Calculated properties

Crystal & Symmetry & System & Theory & Remark & Result & measured \\
\hline
Sn$_3$Ge$_4$Te$_7$ & #12 & -3% biaxial strain in the (010) plane & r2SCAN & - & length of lattice vector a 18.36 Å; b lattice parameter 4.405 Å; c 10.35 Å; volumetric mass density 6.591 g/cm3; average distance from each atom to its closest neighbor 2.960 Å; shortest bond length from Ge to its first coordination sphere 2.904 Å & - \\
Ta$_2$Nb$_2$C$_2$TeS & #25 & +2% uniaxial strain along [010] & PBE & - & average volume per atom 15.0 Å3/atom & - \\
tetragonal Sr$_2$NiMoO$_6$ & - & - & r2SCAN & not the ground state & average volume per atom 12.1 Å3/atom & volume = 12.16 Å³/atom (diffraction) \\
Na$_4$MoWO$_8$ & #216 & +2.4% uniaxial strain along [110] & PBEsol & - & average volume per atom 13.6 Å3/atom & - \\
FeSbSe4 & P-6m2 & - & LDA & - & magnetic moment 0.31 Bohr magnetons per atom & - \\
RbMnSO$_4$ & #14 & - & PBE+U & - & E$_{form}$ -1.88 eV per atom & - \\
CsHSO4 & P2_1/c & ε_[100] = -2.4%, uniaxial & LDA & - & electron effective mass 0.51 m_0 & - \\
Ca$_2$SnSb & #38 & - & PBEsol & - & mean density of states in a window of roughly ±0.2 eV centred on E$_F$ 0.563 states/eV per atom; average band velocity magnitude at E$_F$ 4.812 10⁵ m/s & - \\
LaNbS$_4$ & #8 & at 1.5 GPa & LDA & - & mean density of states in a window of roughly ±0.2 eV centred on E$_F$ 0.568 states/eV per atom & - \\
Mg$_2$CdO$_3$ & #12 & -0.75% biaxial strain in the (100) plane & PBEsol & - & electron effective mass 0.26 m_0 & - \\
Co$_3$PtSi$_4$ & #146 & +3.38% shear strain between [11-20] and [0001] & PBEsol & - & mean density of states in a window of roughly ±0.2 eV centred on E$_F$ 0.432 states/eV per atom; total energy per atom referenced to zero strain 3.401 meV atom⁻¹; shear stress σ$_s$ 2.745 GPa & - \\
Ni2AgCu & Fm-3m & - & PBEsol & - & magnetic moment 0.10 Bohr magnetons per atom & - \\